Task: estimate the r²SCAN+rVV10 result for Rb3Pm2ScTe6 (C2/m).
Answer: average volume per atom 36.8 Å3/atom

Task: estimate the r²SCAN+U result for Ag2CuMnF8 (C2, No. 5).
Answer: average volume per atom 13.6 Å3/atom

Q: What does r²SCAN give for ZrTi2Bi (Cmcm)?
A: The average volume per atom is 20.9 Å3/atom.

Task: estimate the r²SCAN result for Ca2YAg (P4mm, No. 99).
Answer: average volume per atom 32.5 Å3/atom

Task: estimate the r²SCAN result for CoRhAs2 (P21/m, No. 11).
Answer: average volume per atom 14.5 Å3/atom

Q: What does r²SCAN+U+rVV10 give for CsHgFe2Cl8 (C2, No. 5)?
A: The average volume per atom is 29.1 Å3/atom.

Task: estimate the r²SCAN result for NiAs (P-6m2, No. 187).
Answer: average volume per atom 14.3 Å3/atom
Measurements on NiAs (P63/mmc) find a volume of 14.07 Å³/atom (diffraction).

Task: estimate the r²SCAN+U result for LiMn(SO4)F (P-1, No. 2).
Answer: average volume per atom 11.9 Å3/atom